Calculated properties

Within DFT-PBE, rock-salt LaS (Fm-3m) is found to have a K_0 of 81 GPa. In the lab, it shows a bulk modulus of 89 GPa. Within MACE-MPA-0 (machine-learned potential), LiAgCO3 (Pm) is found to have a K_0 of 34 GPa. SiGe (Imm2) was studied in Tersoff (force field), where its K_0 equals 86 GPa. bcc Fe (Im-3m) was studied in DFT-PBEsol, where its K_0 equals 218 GPa. When it is measured, the bulk modulus is 168.3 GPa (isothermal). In2Ga3AlN6 (Cm) was studied in GFN1-xTB (tight binding), where its K_0 equals 91 GPa. beta-GaS (P63/mmc) was studied in rev-vdW-DF2, where its K_0 equals 35 GPa. In the lab, it shows a bulk modulus of 37 GPa. Within DFT (LDA), NbP (I4_1md) is found to have a K_0 of 211 GPa. Experimentally, it has a bulk modulus of 207 GPa (synchrotron XRD in a diamond anvil cell). Within RPBE, GeZrO3 (Pm-3m) (on the lattice of SnZrO3) is found to have a K_0 of 122 GPa. Within PET-OMat-S+D3(BJ) (machine-learned potential), In4Ga3AlN8 (Pm) is found to have a K_0 of 148 GPa. C (Fd-3m) was studied in DFT-PBEsol, where its K_0 equals 451 GPa. Experimentally, it has a bulk modulus of 443 GPa (diamond, polycrystal, CVD diamond). Within DFT-PBEsol, ZnHgS2 (P-4m2) is found to have a K_0 of 69 GPa. Within PET-OMat-S+D3(BJ) (machine-learned potential), Ge3S5Se (P3m1) is found to have a K_0 of 44 GPa.